Calculated properties

Ba2Li2S5Zr (C2/m) | DFT (PBEsol) | bulk modulus B_0: 45 GPa
AlAs3In3P (R3m) | rVV10 (remark: doubtful: the gap is so narrow that the bands may be crossed or inverted) | theoretical direct gap E_g,dir: 0.040 eV
La2CuSi (Amm2) | HISS+SOC | volume per atom: 26 Å3/atom
MgHg3SSe2Te (Cm), +2.4% biaxial strain in the (100) plane, other dimensions held | r2SCAN meta-GGA | theoretical band gap: 0.2 eV
Bi2In2O5S (P1) | r2SCAN meta-GGA | average nearest-neighbor distance around S (CN = 4): 2.690 angstrom
hafnium germanate (HfGeO4) (Cmmm) | mBJ | directionally averaged hole effective mass (harmonic mean): 1.944 m0
CsRbK2CdAs2 (R3m) | TPSS (remark: doubtful: it includes the strain energy of another functional's geometry) | formation energy from the elements: -0.4 eV/atom
Cl4S3SeZn4 (P1) | DFT (PBEsol) | static dielectric constant κ: 7
MgCd5S6 (Cm), -3.6% biaxial strain in the (010) plane, other dimensions held | r2SCAN meta-GGA (remark: without LO-TO splitting) | ω_max(Γ): 384 cm⁻¹
Ba2BrCuO2 (R-3m) | PBEsol+U | volume per atom: 25 Å3/atom [observed: volume = 25.94 Å³/atom (diffraction)]
BIn4P5 (R3m) | AM05 (remark: doubtful: it includes the strain energy of another functional's geometry) | formation energy from the elements: 0.0 eV/atom
InAsO4 (I41/a), on the lattice of BiAsO4 | HSE06 hybrid DFT | minimum optical phonon frequency ω_min at the Γ point (imaginary modes negative): -66.07 cm⁻¹
Mg3SnTe4 (P4/mmm) | r2SCAN meta-GGA | D_calc: 5.202 g/cc | average distance from each atom to its closest neighbor: 2.966 angstrom | cell length a: 4.308 angstrom | length of lattice vector c: 12.08 angstrom | avg. NN distance at the Te site (6 neighbors): 3.037 angstrom
Au5Sc (F-43m) | r2SCAN meta-GGA | volume per atom: 19 Å3/atom
η-N2Ti3, under an applied pressure of 10 GPa | HSE12 | average DOS within approximately ±0.2 eV of the Fermi level: 0.210 states/eV per atom
VTiSn2C4 (P3m1) | PET-OMat-S (machine-learned potential) | bulk modulus B_0: 138 GPa
Hg2Zn4TeSSe4 (C2), +3.6% shear strain between [100] and [010] | DD-r2SCANH | theoretical band gap: 1.4 eV
RbSbZn (P63/mmc), in the unit cell of KZnSb | r2SCAN meta-GGA | average distance from each atom to its closest neighbor: 2.979 angstrom | avg. NN distance at the Rb site (12 neighbors): 3.714 angstrom
calcium metaniobate (CaNb2O6) (C2/m), +1% biaxial strain parallel to (001), zero out-of-plane strain | DFT (PBEsol) | ΔE vs. the undeformed cell: 2.366 meV per atom | mean in-plane stress (negative in compression): 2.734 GPa
Ir6TaZr (P4/mmm) | PET-MAD-S 1.6 (machine-learned potential) | bulk modulus B_0: 252 GPa
GeLaPt (P63/mmc) | MACE-MPA-0 (machine-learned potential) | volume per atom: 23 Å3/atom
Pt2SSe5Sn (P3m1) | optB88-vdW | volume per atom: 23 Å3/atom
Al5Ga2P4Sb3 (R3m) | HSE06 hybrid DFT | theoretical direct gap E_g,dir: 0.514 eV
KRbS (F-43m) | r2SCAN meta-GGA | volume per atom: 37 Å3/atom